Simulation summary

With r2SCAN+rVV10, we obtain for Fr2TlCuI6 in Fm-3m a calculated SOC-corrected band gap of 0.00 eV.
Calculations on tetragonal Au1 Pd1 V3 in I4mm, No. 107 with DFT-r2SCAN yield a calculated SOC-corrected band gap of 0.00 eV.
Calculations on AuIn4S3 in Pmmn with DFT-HSE06 yield a calculated SOC-corrected band gap of 0.00 eV.
Calculations on YRu2Sb2 in I4/mmm with DFT-r2SCAN yield a calculated SOC-corrected band gap of 0.00 eV.
With DFT-r2SCAN, we obtain for tetragonal Al1 Am1 O3 in I4/mcm, No. 140 a calculated SOC-corrected band gap of 0.00 eV.
With DFT-r2SCAN, we obtain for BaNiIrP2 in I-4m2 a calculated SOC-corrected band gap of 0.00 eV.
With DFT-r2SCAN, we obtain for Pt7Ag in Fm-3m a calculated SOC-corrected band gap of 0.00 eV.
Calculations on hexagonal Au1 Ge1 La1 in P-6m2, No. 187 with DFT-r2SCAN yield a calculated SOC-corrected band gap of 0.00 eV.
With DFT-r2SCAN, we obtain for rhombohedral Au4 Rb10 S1 in R-3m, No. 166 a calculated SOC-corrected band gap of 0.00 eV.
With DFT-r2SCAN, we obtain for Sr3Au2In4 in C2/m a calculated SOC-corrected band gap of 0.00 eV.
Calculations on orthorhombic Ge1 La4 Te3 in Cmmm, No. 65 with DFT-HSE06 yield a calculated SOC-corrected band gap of 0.00 eV.
Calculations on monoclinic O5 Ra4 Rb1 in C2/m, No. 12 with DFT-r2SCAN yield a calculated SOC-corrected band gap of 0.00 eV.
Calculations on hexagonal Sn1 Ta2 V3 in P63/mmc, No. 194 with DFT-r2SCAN yield a calculated SOC-corrected band gap of 0.00 eV.
With DFT-HSE06, we obtain for ZrPTe in Immm a calculated SOC-corrected band gap of 0.00 eV.
With DFT-r2SCAN, we obtain for CaPt2Ge in Cmcm a calculated SOC-corrected band gap of 0.00 eV.
With DFT-r2SCAN, we obtain for tetragonal Au1 Pd2 W1 in P4/mmm, No. 123 a calculated SOC-corrected band gap of 0.00 eV.
With DFT-r2SCAN, we obtain for tetragonal As3 Cu1 Hf2 in P-4m2, No. 115 a calculated SOC-corrected band gap of 0.00 eV.
With DFT-r2SCAN, we obtain for orthorhombic Ir1 La2 Pd1 Si4 in Amm2, No. 38 a calculated SOC-corrected band gap of 0.00 eV.
Calculations on tetragonal Ir1 Si3 U1 in I4mm, No. 107 with DFT-r2SCAN yield a calculated SOC-corrected band gap of 0.00 eV. Experiment gives it a band gap of 0 eV (a metal, no gap).
Calculations on tetragonal Au12 Cu3 In1 in P4/mmm, No. 123 with DFT-r2SCAN yield a calculated SOC-corrected band gap of 0.00 eV.
With DFT-HSE06, we obtain for HgSn2Bi2 in C2/m a calculated SOC-corrected band gap of 0.00 eV.
Calculations on CsNa3Hg in P21/m with DFT-r2SCAN yield a calculated SOC-corrected band gap of 0.00 eV.
Calculations on tetragonal Ag1 Au1 Sc2 in P4/mmm, No. 123 with DFT-r2SCAN yield a calculated SOC-corrected band gap of 0.00 eV.
Calculations on monoclinic Ag5 Au1 Se4 in C2/m, No. 12 with DFT-HSE06 yield a calculated SOC-corrected band gap of 0.00 eV.